DFT results

cubic barium selenide BaSe in Fm-3m, No. 225, lattice parameters set to BaS values / GW (G0W0 from PBE) / calculated smallest direct gap: 2.952 eV [lab value: unstrained BaSe (NaCl type, Fm-3m): smallest direct gap 3.66 eV (single crystal, 2 K, direct gap at X point)]
zinc-blende CdTe in F-43m, -0.5% biaxial strain in the (110) plane / B3LYP / calculated smallest direct gap: 1.902 eV [lab value: unstrained CdTe (F-43m): band gap 1.56 eV (0 K)]
trigonal hafnium platinum sulfide HfPtS4 in P3m1, No. 156, lattice parameters set to HfSnS4 values / GW (G0W0 from PBE) / calculated smallest direct gap: 2.361 eV
SrAl2ZrO6 in R32 / HSE06@PBE / calculated smallest direct gap: 5.500 eV
CuGaCl4 in P2/m / hybrid DFT (HSE06) / calculated smallest direct gap: 2.324 eV
monoclinic ordered Ga0.5Al0.5Sb in Cm, No. 8, +3.6% strain applied along the [100] axis / DFT (PBE) / calculated smallest direct gap: 0.512 eV
monoclinic ordered Sc0.5In0.25Al0.25N in C2/m, No. 12, +0.8% strain applied along the [100] axis / DFT (PBEsol) / calculated smallest direct gap: 1.785 eV
w-BN in P63mc, -1% uniaxial strain along [0001] / vdW-DF-cx / calculated smallest direct gap: 8.320 eV [lab value: BN (hexagonal (h-BN), P63/mmc): smallest direct gap 6.45 eV (film, doped, 300 K, photocurrent excitation spectroscopy)]
rhombohedral Li2BiSbO6 in R3, No. 146, lattice parameters set to Li2BiAsO6 values / DFT (PBE) / calculated smallest direct gap: 2.199 eV
orthorhombic GeSnO3 in Amm2, No. 38 / RPBE / calculated smallest direct gap: 2.178 eV
tetragonal lead titanium tin oxide Pb2TiSnO6 in I4/m, No. 87, (110) biaxial strain, ε = +1% / hybrid DFT (HSE06) / calculated smallest direct gap: 3.319 eV
Sn2S3Se in P3m1, +1% biaxial strain in the (0001) plane / PBE+D3(BJ) / calculated smallest direct gap: 1.054 eV